Crystal	Space group	System	Theory	Average volume per atom [Å3/atom]	expt.
sphalerite ZnTe	-	-	r2SCAN	28.6	volume 28.22 Å³/atom (diffraction)
monoclinic GeO2	#9	-	PET-MAD-S 1.6 (machine-learned potential)	16.1	GeO2 (P42/mnm): volume 9.21 Å³/atom (diffraction)
monoclinic AuLuCl4	#12	-	PBE+D3(BJ)	27.1	-
cubic KI	#225	-1% strain applied along the [110] axis	PBEsol	43.0	unstrained KI (Fm-3m): volume 44.09 Å³/atom (diffraction)
Ga4TeSe2S	P3m1	-	SevenNet-l3i5+D3(BJ) (machine-learned potential)	25.5	-
orthorhombic Cu2NiSn	#63	+1% biaxial strain parallel to (001)	PBEsol	13.6	unstrained Cu2NiSn (Fm-3m): volume 13.26 Å³/atom (diffraction)
orthorhombic In2GaAl4P7	#44	-	PBE	22.3	-
trigonal LuInGa2O6	#164	-	SevenNet-l3i5 (machine-learned potential)	12.1	-
orthorhombic HgBe3S2Se2	#25	+2% biaxial strain parallel to (010)	PBEsol	18.5	-
tetragonal RuSi2	#139	-	PBEsol	13.0	-
triclinic HgV2P4O14	#2	-1% biaxial strain parallel to (010)	r2SCAN	12.1	unstrained HgV2P4O14 (P-1): volume 12.29 Å³/atom (diffraction)
InGa2P3	R3	at 1.5 GPa	revPBE	23.0	-
rhombohedral InAl3O6	#146	-	r2SCAN	9.4	-
rhombohedral NiCoSi4	#166	at 1.5 gigapascals	optB88-vdW	13.0	-
tetragonal Hf4N3	#139	-0.5% biaxial strain parallel to (001)	PBEsol	12.9	-
rock salt GdAs	-	-	PBEsol	24.5	volume 25.08 Å³/atom (diffraction)
tetragonal MgZnTe2	#115	-	PET-OMat-S (machine-learned potential)	32.0	-
CaCNSb	R3m	-	MACE-MPA-0 (machine-learned potential)	21.9	-
trigonal SiSn	#156	-	GFN1-xTB (tight binding)	27.3	-
B2 CoAl	-	at 5 gigapascals	PBEsol	11.0	-
orthorhombic Cd2ZnS3	#44	at 3 gigapascals	r2SCAN+D4	22.1	-
orthorhombic Pb2InPO6	#25	-	rev-vdW-DF2	13.7	-
rhombohedral MoReSe4	#160	-	rev-vdW-DF2	20.4	-
trigonal TiPBr	#156	-1% biaxial strain parallel to (0001)	MACE-MPA-0+D3(BJ) (machine-learned potential)	22.4	-
rhombohedral NiO	#166	-	LDA	8.4	NiO (Fm-3m): volume 9.11 Å³/atom (diffraction)
monoclinic ZrHfSiGe	#6	-	PET-MAD-S 1.6 (machine-learned potential)	17.8	-
monoclinic InGa2AlO6	#8	-0.75% biaxial strain parallel to (010)	SevenNet-l3i5 (machine-learned potential)	11.5	-
cubic SrMoO3	-	-	PBE	12.8	-
trigonal Li2PbMgP2O8	#147	+1.6% strain applied along the [11-20] axis	PBE	11.3	-
hexagonal WS2	#194	-0.75% strain applied along the [1-100] axis	PBE+D3(BJ)	17.3	unstrained WS2 (P63/mmc): volume 17.68 Å³/atom (diffraction)
hexagonal NaYPd10	#191	+0.8% strain applied along the [0001] axis	PBEsol	17.3	-
trigonal Zn2SeTe	#156	at 4 gigapascals	PBEsol	23.6	-